According to DFT (PBEsol), NiZnSn2 (space group P-3m1) (at 5 GPa) (remark: without LO-TO splitting) has a highest phonon wavenumber at q = 0 (without LO–TO splitting) of 264 cm^-1.

At the DFT (PBE) level, ordered Si₀.₅Ge₀.₅ (space group Imm2) (-1% (001) biaxial strain) (remark: without LO-TO splitting) shows a highest phonon wavenumber at q = 0 (without LO–TO splitting) of 475 cm^-1. In experiments on Si0.5Ge0.5 (diamond-type random alloy, Fd-3m), the highest zone-centre phonon is 490 cm⁻¹ (film, 300 K, Raman scattering).